NbHfB4 [P6/mmm]
functional: DFT (PBEsol)
DOS within ~0.2 eV of EF: 0.225 states/eV per atom
G_Hill: 239.5 GPa
Hill-averaged Young's modulus: 559.7 GPa
elastic stiffness constant C11: 615.0 GPa
elastic stiffness constant C12: 103.4 GPa
elastic stiffness constant C13: 155.7 GPa
experimental value: Nb0.5Hf0.5B2 (alloy, P6/mmm): Young's modulus = 586 GPa (97.4% dense, micro-indentation at 3 N)

ReMo2S6 [P3m1], at 2 GPa
functional: PBE+D3(BJ)
DOS within ~0.2 eV of EF: 0.406 states/eV per atom
spin polarisation near the Fermi level: 9.03 %

Al3TiN4 [Pm-3m], on the lattice of TiGa3N4
functional: DFT (PBEsol)
DOS within ~0.2 eV of EF: 0.204 states/eV per atom
largest on-site spin moment: 0.000 μB
spin polarisation near the Fermi level: 3.44 %

AlNiFeRu [F-43m], +0.8% uniaxial strain along [111]
functional: DFT (PBE)
DOS within ~0.2 eV of EF: 0.806 states/eV per atom
mean magnitude of the group velocity on the Fermi surface: 2.367 10⁵ m/s
spin polarisation near the Fermi level: -63.85 %
largest on-site spin moment: 2.926 μB
elastic strain energy: 0.683 meV per atom
uniaxial stress σ (positive in tension): 2.296 GPa

GaCdAg4La2 [R-3m]
functional: DFT-LDA
DOS within ~0.2 eV of EF: 0.541 states/eV per atom

WGe2 [I4/mmm], at 3 GPa
functional: r2SCAN meta-GGA
DOS within ~0.2 eV of EF: 0.196 states/eV per atom
mean magnitude of the group velocity on the Fermi surface: 4.756 10⁵ m/s

AlTh2 [I4/mcm]
functional: DFT (PBEsol)
DOS within ~0.2 eV of EF: 0.991 states/eV per atom
G_Hill: 28.84 GPa
Hill-averaged Young's modulus: 76.43 GPa
elastic stiffness constant C11: 103.2 GPa
elastic stiffness constant C12: 52.52 GPa
elastic stiffness constant C13: 64.78 GPa

AlCuO2 [P4/mmm]
functional: LDA+U
remark: doubtful
DOS within ~0.2 eV of EF: 0.107 states/eV per atom

WHfO4 [Cmmm]
functional: r2SCAN meta-GGA
DOS within ~0.2 eV of EF: 0.746 states/eV per atom

GaTe [P6_3/mmc], on the lattice of GaSe
functional: LDA (VWN)
DOS within ~0.2 eV of EF: 0.054 states/eV per atom

1T-NbTe2 [P-3m1], +1.12% shear strain between [1-100] and [0001]
functional: optB88-vdW
DOS within ~0.2 eV of EF: 0.705 states/eV per atom
mean magnitude of the group velocity on the Fermi surface: 4.094 10⁵ m/s
elastic strain energy: 0.103 meV per atom
σ_shear: 0.148 GPa

PdCoFe6 [Amm2]
functional: PW91
DOS within ~0.2 eV of EF: 0.777 states/eV per atom
spin polarisation near the Fermi level: -50.46 %
largest on-site spin moment: 2.717 μB